Computed values

* Al6P5N (P31m), neutral phosphorus-site vacancy (site 2 of 2), 36-atom cell, μi = μi(pure element): DFT (PBEsol) (remark: doubtful) formation energy E_f 3.78 eV
* ZnSiN2 (R3m): PET-MAD-S 1.6 (machine-learned potential) (remark: without LO-TO splitting) highest phonon wavenumber at q = 0 (without LO–TO splitting) 1014 cm-1
* In2GaP3 (I-4m2), (100) surface, slab thickness = 6.1 Å: PBEsol+D3(BJ) (remark: doubtful: it includes the strain energy of another functional's geometry) surface energy γ 1.06 J m-2
* CdCl2 (R-3m), 2D slab, 2-layer-thick film: rev-vdW-DF2 cleavage energy Ecl 0.20 J m-2
* Y2Sc3AlN6 (C2/m): r2SCAN meta-GGA (remark: without LO-TO splitting) highest phonon wavenumber at q = 0 (without LO–TO splitting) 642 cm-1
* In2Ga3AlSb6 (P3m1), germanium-on-antimony substitution (site 6 of 6), substitution level 1/18: DFT (PBEsol) substitution energy E_sub 0.58 eV
* InAlN2 (I-42d), (110) surface, slab thickness = 10.1 Å: PBE0@PBE E_vac − E_CBM 3.84 eV
* Al2NP (P3m1), (11-20) surface, slab thickness = 3.5 Å: LAK (remark: doubtful: it includes the strain energy of another functional's geometry) surface energy γ 0.37 J m-2
* tetragonal SnO, 2D slab, 1L: DFT-LDA formation enthalpy -1.40 eV/atom
* NbSi3C4 (R3m), neutral Si vacancy (site 1 of 3), 32-atom cell, from the pure elements: r2SCAN meta-GGA formation energy E_f 5.83 eV
* GeSb2Te4 (R3m), 2D slab, 1L: r²SCAN+rVV10 (remark: doubtful) E_vac − E_CBM 4.72 eV
* 2H-AlP: GFN1-xTB (tight binding) modulus of rigidity (Hill average) 36.70 GPa, Young's modulus E in the Hill approximation 93.19 GPa, stiffness matrix element C11 121.7 GPa, stiffness matrix element C12 47.28 GPa, stiffness matrix element C13 32.50 GPa, stiffness matrix element C33 138.9 GPa
* Ga4PSb3 (Amm2): PET-OMAD-S (machine-learned potential) modulus of rigidity (Hill average) 28.88 GPa, Young's modulus E in the Hill approximation 73.53 GPa, isotropic Poisson ratio (VRH) 0.273, calculated Vickers hardness (empirical relation) 4.361 GPa, longitudinal sound speed in the polycrystalline material 4.160 km/s, transverse acoustic velocity vT in polycrystalline form 2.325 km/s
* elpasolite Cs2LiYCl6, rubidium-on-cesium substitution, substitution level 1/8: r²SCAN+SOC (remark: doubtful: it includes the strain energy of another functional's geometry) substitution energy E_sub 0.22 eV
* Pb6SeS5 (C2/m): DFT (PBE) shortest interatomic distance 2.966 Å
* TlPb, (11-20) film, about 10 Å thick ({110} on the underlying cubic axes), with Sn for the outermost Pb: DFT (PBEsol) work function φ 3.93 eV
* SnSi3 (P3m1), (11-20) surface, 12.2 Å film, hydrogen-capped: DFT (PBE) valence band maximum below the vacuum level 4.43 eV
* ZrTi3O8 (C222), neutral hydrogen in an interstitial position, cell size N_atoms = 36: DFT (PBE) maximum host-atom displacement Δr_max 0.281 Å
* SnS2 (Fd-3m), (001) surface, slab thickness = 5.2 Å: r2SCAN meta-GGA E_vac − E_CBM 4.54 eV [measured: SnS2 (2H polytype, hexagonal layered, P-3m1): electron affinity 4.16 eV (single crystal, (001) face, 300 K, IPES and XPS secondary electron cut-off)]
* MnP-type PtSi, (001) surface, slab thickness = 8.9 Å: DFT-LDA (remark: doubtful: it includes the strain energy of another functional's geometry) surface energy γ 1.98 J m-2
* SrCaSbI (P4/mmm), (110) surface, slab thickness = 6.6 Å: WC (remark: doubtful: it includes the strain energy of another functional's geometry) surface energy γ 0.26 J m-2
* InAl2AsSb2 (P3m1), (11-20) surface, slab thickness = 8.7 Å: WC E_vac − E_CBM 4.05 eV
* RuPdSi4 (R-3m), (11-20) surface, 6.1 Å film: MACE-MPA-0 (machine-learned potential) surface energy γ 1.12 J m-2
* Li3Al2GaO6 (C2/m), (010) surface, slab thickness = 4.3 Å: DFT (PBEsol) valence band maximum below the vacuum level 5.45 eV
* Al2PSb (P3m1), (11-20) surface, slab thickness = 6.1 Å: DFT (PBEsol) surface energy γ 0.63 J m-2
* Cd5SSe2Te2 (R3m), (11-20) surface, slab thickness = 8.9 Å: PW91 (remark: doubtful: it includes the strain energy of another functional's geometry) surface energy γ 0.24 J m-2
* VO2, film with its surfaces parallel to the (100) planes, t ≈ 11 Å, outermost O atoms replaced with Se: vdW-DF-cx D(E) averaged from about 0.2 eV below to about 0.2 eV above EF 0.463 states/eV per atom, spin polarisation in the vicinity of the Fermi level 83.29 %, largest atomic spin magnetic moment 1.330 μB
* Nb2RuPt (P4/mmm), (110) surface, slab thickness = 8.1 Å: r2SCAN meta-GGA D(E) averaged from about 0.2 eV below to about 0.2 eV above EF 0.918 states/eV per atom
* HgZnSSe (R3m), neutral mercury-site vacancy, cell size N_atoms = 28: DFT (PBEsol) average outward displacement of the defect's nearest neighbors -0.356 Å, maximum host-atom displacement Δr_max 0.470 Å
* Al3In (I4/mmm): DFT (PBE) V/N 19.3 Å³/atom
* Sb2Te3, 2D slab: r2SCAN meta-GGA calculated VBM–CBM gap 0.94 eV
* CoAg (P-6m2): DFT (PBE) lowest zone-center optical phonon frequency (negative if imaginary) 88.57 cm-1